Calculated properties

Q: What does r²SCAN give for Al10Pt2WMoNb2 (No. 42) (at p = 5 GPa)?
A: The longest W–X distance (X = first-shell neighbor) is 2.901 Å and the volume strain ε_V is -2.882 %.

Task: estimate the PBEsol result for the Au-Ag-Cu-In compound AuAgCu2In (No. 160).
Answer: heat of formation 0.12 eV per atom

Q: What does PBEsol give for the Rh-Cu-Al compound Rh5CuAl6 (No. 65)?
A: The elastic-constant Debye temperature T_D is 413.9 K.

Task: estimate the EAM (force field) result for the Fe-Co-Pd compound Fe3Co3Pd2 (No. 99).
Answer: atomic volume 12.2 A^3/atom

Task: estimate the optPBE-vdW result for the Fe-Co compound Fe7Co2 (No. 164) (+1% isotropic strain within the (0001) plane).
Answer: atomic volume 11.8 A^3/atom

Q: What does r²SCAN give for Ga2Se2Te (No. 109) (+1% isotropic strain within the (100) plane)?
A: The orientationally averaged effective hole mass (harmonic average) is 0.502 m₀, the strain energy is 0.893 meV atom⁻¹ and the mean in-plane stress (negative in compression) is 0.574 GPa.

Task: estimate the PET-OMAD-S (machine-learned potential) result for the magnesium cadmium zinc telluride Mg2CdZnTe4 (No. 8).
Answer: atomic volume 32.2 A^3/atom

Measurements on unstrained CuScO2 (R-3m) find a volume of 12.75 Å³/atom (diffraction).
Q: What does r2SCAN-L give for rhombohedral CuScO2 (+1.5% isotropic strain within the (0001) plane)?
A: The atomic volume is 13.1 A^3/atom.

Q: What does HSE06 give for ZrMgNa2SeS3 (No. 12) (ordered, space group C2/m, 44% unlike pairs)?
A: The theoretical band gap E_g is 1.73 eV.

Q: What does MACE-MPA-0 (machine-learned potential) give for the lanthanum scandium indium oxide La4Sc3InO12 (No. 2)?
A: The heat of formation is -3.44 eV per atom.

Task: estimate the r²SCAN result for ZnHg5Se5Te (No. 143) (+3% isotropic strain within the (0001) plane).
Answer: strain energy 13.18 meV atom⁻¹ and mean in-plane stress (negative in compression) 2.362 GPa

Q: What does rev-vdW-DF2 give for CrPSe3 (No. 12)?
A: The a-axis lattice constant is 6.361 Å, the unit cell dimension b is 10.90 Å, the c lattice constant is 6.639 Å, the D_calc is 4.876 g/cc, the avg. NN distance r_NN is 2.387 Å and the angle between the a and c axes of the conventional cell is 108.8 degrees.

Q: What does GFN1-xTB (tight binding) give for NbW3S7Se (P3m1) (+1.5% biaxial strain in the (0001) plane)?
A: The mean density of states in a window of roughly ±0.4 eV centred on E_F is 0.307 states/eV per atom.

Q: What does r²SCAN give for the chromium vanadium niobium nitride Cr2VNb2N5 (No. 2) (P-1 ordering)?
A: The heat of formation is -1.00 eV per atom.

Task: estimate the PET-OMat-S (machine-learned potential) result for the titanium ruthenium aluminum carbide Ti4RuAlC2 (No. 187).
Answer: C44 39.16 GPa, ν (Hill average) 0.314, v_L (polycrystal) 6.872 km/s, polycrystalline shear wave velocity 3.579 km/s and elastic-constant Debye temperature T_D 502.4 K

Q: What does r2SCAN0 give for Ba2ScBiO6 (Fm-3m)?
A: The theoretical band gap E_g is 4.47 eV.